| Formula | Symmetry | System | Functional | Remark | Result | measured |
|---|---|---|---|---|---|---|
| IrRh₂Al | P4/mmm, no. 123 | - | PET-OMat-S (machine-learned potential) | - | formation energy per atom -0.4 eV per atom | - |
| Co₃Bi₂S₂ | C2/m, no. 12 | - | MACE-MPA-0 (machine-learned potential) | - | formation energy per atom -0.2 eV per atom | - |
| GeBi₂Se₂Te₂ | R3̄m, no. 166 | - | DFT-PBEsol | - | mean density of states in a window of roughly ±0.2 eV centred on E_F 0.412 states/eV per atom | - |
| Na₂SiO₃ | Cmc2₁, no. 36 | - | DFT-PBE | doubtful: it includes the strain energy of another functional's geometry | formation energy per atom -2.3 eV per atom | formation enthalpy = -1518.8 kJ/mol, or -2.6236 eV/atom (298 K) |
| CaZnNI | R3m, no. 160 | - | DFT-r2SCAN | - | formation energy per atom -0.7 eV per atom | - |
| Ca2ZnMoO6 | I4/m | on the lattice of Sr2ZnMoO6 | DFT-PBEsol | - | computed electronic band gap 2.2 eV | - |
| Cs₂Sn₂Cl₃Br₃ | P4mm, no. 99 | -0.8% biaxial strain in the (110) plane | HSE06@PBE | - | computed E_g (direct) 0.948 eV | unstrained CsSnCl1.5Br1.5 (alloy, Pm-3m): band gap = 2.26 eV (diffuse reflectance) |
| LiBiSn2O6 | P4/mmm | - | mBJ | - | electron band mass 0.40 mₑ | - |
| MnS | P63/mmc | at 3 GPa | DFT-PBE | - | density of states at the Fermi level 0.093 states/eV per atom; largest on-site spin moment 3.742 Bohr magnetons | MnS (α, Fm-3m) at ambient pressure: ordered moment = 5 μB (for Mn, 4.2 K) |
| ScGaAlInO₆ | R3, no. 146 | +1.5% uniaxial strain along [0001] | SevenNet-0+D3(BJ) (machine-learned potential) | - | lowest optical phonon frequency at Γ (imaginary shown as negative) 145.1 cm^-1 | - |
| ordered In₀.₇₅Al₀.₂₅N | C2/m, no. 12 | - | DFT (LDA) | doubtful | electron band mass 0.26 mₑ | - |
| Ga₂AlP₃ | P3m1, no. 156 | - | DFT-PBE | - | computed E_g (direct) 1.957 eV | - |